1. Al$_3$InAs$_4$ (Cm, no. 8): GGA-PBE (remark: doubtful: it includes the strain energy of another functional's geometry) heat of formation -0.4 eV per atom
2. orthorhombic perovskite ScLaO$_3$: MACE-MPA-0+D3(BJ) (machine-learned potential) heat of formation -3.8 eV per atom
3. NbTaN$_2$ (P$\bar{6}$, no. 174): GGA-PBE heat of formation -1.2 eV per atom
4. MnNiCl2Br2 (C2/m), sheet, 1 layer: rVV10 heat of formation -0.8 eV per atom
5. tetragonal InTlTe$_2$: DFT-LDA (remark: doubtful: it includes the strain energy of another functional's geometry) heat of formation -0.3 eV per atom
6. Bi$_4$Sb$_4$Te$_5$Se$_7$ (P2/m, no. 10): RPBE+D3 (remark: doubtful: it includes the strain energy of another functional's geometry) heat of formation -0.3 eV per atom
7. Rb$_2$B$_2$SeS$_5$ (P2$_1$, no. 4): PET-MAD-S 1.6+D3(BJ) (machine-learned potential) heat of formation -0.9 eV per atom
8. YGa2N3 (Cmc21): GGA-PBE (remark: doubtful: it includes the strain energy of another functional's geometry) heat of formation -0.7 eV per atom
9. Sb$_4$Se$_3$Te$_3$ (Pmn2$_1$, no. 31), atomically thin sheet, 1L nanosheet: PBE+D3(BJ) heat of formation -0.1 eV per atom
10. Ru$_2$PbSrO$_6$ (I$\bar{4}$2m, no. 121): SevenNet-0 (machine-learned potential) heat of formation -1.4 eV per atom
11. Bi$_4$S$_3$Te$_3$ (Cm, no. 8): DFT-LDA heat of formation -0.3 eV per atom
12. Nb$_2$TaN$_3$ (R32, no. 155): GGA-PBE heat of formation -1.1 eV per atom
13. Ca$_2$Rb$_5$As$_3$ (I4/mmm, no. 139): GGA-PBE heat of formation -0.5 eV per atom
14. Cu$_4$ZnCaO$_6$ (Pmm2, no. 25): MACE-MPA-0 (machine-learned potential) heat of formation -1.2 eV per atom
15. wurtzite CdS (P63mc): GGA-PBE heat of formation -0.6 eV per atom [experimental value: formation enthalpy -144.3 kJ/mol (wurtzite, 298 K)]
16. Ti$_4$CN$_3$ (C2/m, no. 12): r²SCAN (remark: doubtful: it includes the strain energy of another functional's geometry) heat of formation -1.8 eV per atom
17. Al$_2$CuO$_4$ spinel: GGA-PBE heat of formation -2.3 eV per atom [experimental value: formation enthalpy -1823 kJ/mol (298 K)]
18. Mg$_2$STe (P3m1, no. 156): GGA-PBEsol heat of formation -1.1 eV per atom
19. Sn$_3$Si$_8$Ge (P31m, no. 157): PET-OMat-S (machine-learned potential) heat of formation 0.1 eV per atom
20. Y$_2$GeSiO$_7$ (Cm, no. 8): GGA-PBEsol (remark: doubtful: it includes the strain energy of another functional's geometry) heat of formation -3.0 eV per atom
21. Janus PtSSe: DFT-LDA (remark: doubtful: it includes the strain energy of another functional's geometry) heat of formation -0.5 eV per atom
22. TiHfSi$_2$ (P2$_1$/m, no. 11): GGA-PBE heat of formation -0.8 eV per atom
23. Ga$_2$AlLa$_3$O$_9$ (P$\bar{3}$m1, no. 164): SevenNet-l3i5 (machine-learned potential) heat of formation -2.8 eV per atom
24. Zn$_4$MgS$_5$ (R3m, no. 160): SCAN (remark: doubtful: it includes the strain energy of another functional's geometry) heat of formation -1.1 eV per atom
25. TaTi2C3 (Immm): MACE-MPA-0 (machine-learned potential) heat of formation -0.9 eV per atom
26. Zr4C3N (Pm-3m): AM05 heat of formation -1.3 eV per atom
27. Ti$_2$HfSi$_3$C$_6$ (P31m, no. 157): GGA-PBE heat of formation -0.1 eV per atom
28. MnP-type PtGe (Pnma, no. 62): DFT-LDA (remark: doubtful: it includes the strain energy of another functional's geometry) heat of formation -0.4 eV per atom [experimental value: formation enthalpy -90.79 kJ/mol (direct synthesis calorimetry)]
29. AlGa$_3$N$_2$P$_2$ (Cm, no. 8): r2SCAN+D3(BJ) (remark: doubtful: it includes the strain energy of another functional's geometry) heat of formation -0.5 eV per atom
30. TiSn3S7Se (Cm): DFT-LDA (remark: doubtful: it includes the strain energy of another functional's geometry) heat of formation -0.7 eV per atom
31. In6PNAs2Sb2 (Cm): GGA-PBEsol heat of formation 0.0 eV per atom
32. Cu$_4$OS (P$\bar{4}$3m, no. 215): MACE-MPA-0 (machine-learned potential) heat of formation -0.3 eV per atom